MgLaNS (P4/mmm, tetragonal)
functional: PBEsol
volume per atom: 18.6 Å^3/atom

Y₂S₂BrI (Pmm2, orthorhombic)
functional: r2SCAN+D3(BJ)
formation enthalpy: -2.36 eV per atom

InSb3SSe5 (Cm)
functional: optB88-vdW
electron effective mass m*: 0.27 m0

TiHfZr₂ (P4/mmm, tetragonal)
functional: PBEsol
ρ: 8.196 g/cm^3
average nearest-neighbor distance ⟨dNN⟩: 3.077 Å
lattice constant a: 4.351 Å
cell length c: 4.374 Å
mean distance between the titanium site and the 12 closest atoms: 3.082 Å

SrSb₂HfO₆ (R3, rhombohedral)
functional: HISS
remark: doubtful
elastic Debye temperature θD: 246.3 K

ScCoPtAg (Pmmm)
functional: r2SCAN
net magnetization: 0.28 μ_B/atom

Lu₄N₂O₃ (C2/m, monoclinic)
functional: LDA
remark: doubtful: it includes the strain energy of another functional's geometry
formation enthalpy: -2.91 eV per atom

In₂AgSn₂ (P3̄m1, trigonal)
functional: SOGGA
formation enthalpy: 0.06 eV per atom

Ba₂CN₂BrCl (Cm, monoclinic)
functional: WC
formation enthalpy: -1.57 eV per atom

Ge₂ZrTiO₈ (Imm2, orthorhombic)
functional: PBEsol
min. optical phonon freq. at Γ (imag. as negative): -55.79 1/cm

NaGaSe₂ (I4̄2d, tetragonal)
functional: LDA
calculated Eg: 1.60 eV

La₄NiGa₃ (Pmm2, orthorhombic)
functional: PBEsol+DMFT
calculated Eg: 0.00 eV

GeAs2Te4 (R-3m), +1.2% biaxial strain in the (0001) plane
functional: LDA (VWN)
calculated Eg: 0.15 eV

CsKRb₂Li₄Te₄ (I4mm, tetragonal), +0.75% biaxial strain parallel to (001)
functional: PET-OMat-S (machine-learned potential)
volume per atom: 33.5 Å^3/atom

Ru₃InSiGe (I4/mmm, tetragonal)
functional: r2SCAN
single-crystal elastic constant C33: 288.8 GPa
single-crystal elastic constant C44: 41.06 GPa
Voigt-Reuss-Hill Poisson ratio ν_VRH: 0.359
longitudinal sound speed in the polycrystalline material: 5.486 km/s
shear sound speed (polycrystalline): 2.573 km/s
elastic Debye temperature θD: 356.6 K

Au5Ag (P4/mmm)
functional: LDA
near-Fermi-level density of states (DOS, window half-width ≈ 0.2 eV): 0.302 states/eV per atom

Na2Rh (Fm-3m)
functional: r2SCAN
volume per atom: 25.8 Å^3/atom

ScZr₂MgN (P4/mmm, tetragonal), biaxially strained by +2.4% in the (001) plane, cell otherwise fixed
functional: PET-OMat-S (machine-learned potential)
min. optical phonon freq. at Γ (imag. as negative): 165.9 1/cm

Ir₄Ga₃Ge (P4/mmm, tetragonal)
functional: PBEsol
single-crystal elastic constant C33: 300.6 GPa
single-crystal elastic constant C44: 58.98 GPa
Voigt-Reuss-Hill Poisson ratio ν_VRH: 0.363
longitudinal sound speed in the polycrystalline material: 4.646 km/s
shear sound speed (polycrystalline): 2.153 km/s
elastic Debye temperature θD: 300.1 K

Ti2Pd2LiAg (Amm2)
functional: MACE-MPA-0 (machine-learned potential)
volume per atom: 16.0 Å^3/atom

Ca₂Ir₂GaSi (P4mm, tetragonal)
functional: PBEsol
near-Fermi-level density of states (DOS, window half-width ≈ 0.4 eV): 0.432 states/eV per atom

Ca3SiO5 (P-43m)
functional: rigid-ion Morse (force field)
B0: 100 GPa

Cd₅ZnTeS₃Se₂ (Cm, monoclinic)
functional: LDA
remark: doubtful: it includes the strain energy of another functional's geometry
formation enthalpy: -0.56 eV per atom

Mg2HfO4 (Fd-3m), at 16 GPa
functional: DD-PBE0
calculated minimum direct band gap: 7.875 eV

HgZn₃SeTe₃ (Amm2, orthorhombic)
functional: MACE-MPA-0 (machine-learned potential)
B0: 43 GPa

ZrRuPdGa (F4̄3m, cubic)
functional: r2SCAN
formation enthalpy: -0.64 eV per atom

FrCs₂ScF₆ (I4/m, tetragonal)
functional: r2SCAN+SOC
volume per atom: 22.4 Å^3/atom

BeCdSn₂P₄ (I4̄, tetragonal)
functional: PBEsol
formation enthalpy: -0.14 eV per atom

AgMgZnGaS₄ (I4̄, tetragonal)
functional: PBEsol
static dielectric constant ε0: 8.7

CsAlSeS (Ama2, orthorhombic), +1% [001] uniaxial strain
functional: r2SCAN50
volume per atom: 36.1 Å^3/atom

metacinnabar (HgS), -1% [001] uniaxial strain
functional: BLYP
volume per atom: 29.0 Å^3/atom
experiment: unstrained HgS (F-43m): volume = 25.05 Å³/atom (diffraction)

FrBrCl (C2/m), at 2 GPa
functional: AK13
mean clamped-ion dielectric constant: 3.188
direction-averaged n(0): 1.785